## cubic K2Sn2O3, +0.8% biaxial strain in the (111) plane
PET-MAD-S 1.6 (machine-learned potential) results
average volume per atom: 21.1 Å³/atom
experimental value: unstrained K2Sn2O3 (R-3m): volume = 21.28 Å³/atom (diffraction)

## cubic Mo4GaSe8
SevenNet-l3i5 (machine-learned potential) results
enthalpy of formation: -0.60 eV per atom

## rhombohedral Hf4VC5 (R-3m, No. 166)
r2SCAN results
density of states within about 0.2 eV of the Fermi energy: 0.254 states/eV per atom

## hexagonal InBNP (P-6m2, No. 187)
PET-OMAD-S+D3(BJ) (machine-learned potential) results
lowest Γ-point phonon frequency excluding acoustic modes (imaginary reported as negative): -89.03 cm-1

## tetragonal ordered Ba0.5Sr0.5TiO3 (P4mm, No. 99)
r2SCAN+D3(BJ) results
remark: without LO-TO splitting
top zone-centre optical mode: 775 cm-1

## antifluorite lithium telluride, +2.25% uniaxial strain along [001], other dimensions held
PET-MAD-S 1.6 (machine-learned potential) results
energy relative to the unstrained structure: 1.720 meV/atom
σ (uniaxial, tension positive): 1.044 GPa

## tetragonal Sr2RuSnO6 (I4/m, No. 87), -1.6% uniaxial strain along [001]
SevenNet-0 (machine-learned potential) results
average volume per atom: 13.2 Å³/atom

## monoclinic TeSe5 (C2, No. 5), -1.2% biaxial strain in the (001) plane
PBE+D3(BJ) results
average volume per atom: 25.0 Å³/atom